First-principles data

Compound, Symmetry, System, Theory, Remark, Result, measured
tetragonal IrPt4Ni3, I4/mmm, -, MACE-MPA-0 (machine-learned potential), -, elastic constant C44 116.0 GPa; Poisson's ratio (Hill average) 0.336; longitudinal speed of sound in a polycrystal 4.594 km/s; transverse speed of sound in a polycrystal 2.285 km/s; elastic Debye temperature 317.8 K, -
rhombohedral MoPt4, R-3m, -, PBEsol, without LO-TO splitting, highest zone-center phonon 242 cm⁻¹, -
rhombohedral SiGeSb2Se6, R-3, ordered R-3 structure with 100% unlike-atom pairs, HSE06+D3, -, calculated band gap 0.99 eV, -
tetragonal HfMnSb, P4/nmm, -, HSE06, -, calculated band gap 0.00 eV, -
monoclinic H8NC3Cl, P21/c, uniaxial strain ε = +2.4% along [010], PBEsol, -, calculated band gap 5.61 eV, -
orthorhombic BaP2O4H4, Ccce, uniaxial strain ε = +1% along [001], MS-B86bl, -, hole mass (harmonic mean over directions) 1.543 m_e, -
rhombohedral PtP, R-3m, ε_biax = -1.5% in the (0001) plane, PBEsol, -, volume 16.0 Å³ per atom, -
tetragonal Sr2IrO4, P4/mmm, ε_biax = -3% in the (100) plane, PBEsol, -, magnetic moment 0.00 μB per atom, "unstrained Sr2IrO4 (I41/acd): saturation moment per atom 0.0071 μB (polycrystal, 5 K, weak ferromagnet, value at 70 kOe, magnetometry)"
tetragonal Pd2AuAl, P4/mmm, -, r2SCAN, -, formation energy -0.64 eV per atom, -
monoclinic Nb2Re2S7Te, Pm, -, r²SCAN+D3(BJ), -, hole mass (harmonic mean over directions) 1.024 m_e, -
orthorhombic In3Al2P3Sb2, Imm2, uniaxial strain ε = -0.5% along [100], r2SCAN, -, volume 26.9 Å³ per atom, -
cubic K3MoSe4, I-43m, -, r2SCAN, -, magnetic moment 0.12 μB per atom, -
tetragonal ordered Ba0.5Sr0.5Cl2, P4/mmm, ε_biax = +0.8% in the (110) plane, r2SCAN, doubtful, electron effective mass 0.55 electron masses, -
orthorhombic Au5Al3, Cmmm, -, PBEsol, -, lowest optical phonon at the zone centre (negative if imaginary) -38.94 cm⁻¹, -
Lu6TaO12, R-3, "-3% biaxial strain in the (0001) plane, other dimensions held", PBEsol, -, "density of states within about 0.4 eV of the Fermi level 0.416 states/eV per atom; energy relative to the unstrained cell 33.20 meV/atom; mean in-plane stress, positive in tension -14.57 GPa", -
monoclinic ordered Mn8Si0.5Ge0.5, C2/m, -, r²SCAN+rVV10, -, density of states within about 0.4 eV of the Fermi level 1.141 states/eV per atom, -
monoclinic Y2ScAlN4, C2/m, -, PET-OMat-S+D3(BJ) (machine-learned potential), -, formation energy -1.68 eV per atom, -
tetragonal La4ZnCdAs8, I-42m, uniaxial strain ε = +1% along [100], PET-OMat-S (machine-learned potential), -, "energy relative to the unstrained cell 0.819 meV/atom; uniaxial stress, positive in tension 1.023 GPa", -
Mg2Mn2S3Te, R3m, on the lattice of Mg2Hg2S3Te, HSE06, -, mean distance to the nearest neighbour 2.534 Å; mean distance from the Mn site to its 4 nearest neighbours 2.542 Å, -
beta-Si3N4, P63/m, uniaxial strain ε = -2.4% along [0001], PBEsol, -, volume 10.3 Å³ per atom, "unstrained Si3N4 (P63/m): volume 10.40 Å³/atom (295 K, diffraction)"
SnMo3Se2Te6, P3m1, -, r²SCAN+rVV10, -, density 7.121 g/cm³; mean distance to the nearest neighbour 2.733 Å; lattice constant a 3.546 Å; lattice constant c 28.48 Å; mean distance from the Sn site to its 6 nearest neighbours 2.954 Å, -
monoclinic CoNi5, P2/m, ε_biax = +1.5% in the (100) plane, PBEsol+SOC, -, magnetic moment 0.79 μB per atom, -
trigonal Ga2AlAs2Sb, P3m1, -, M06-SX, -, calculated smallest direct gap 0.430 eV, -
orthorhombic CrAu2, Pnma, -, PBEsol, -, volume 16.1 Å³ per atom, -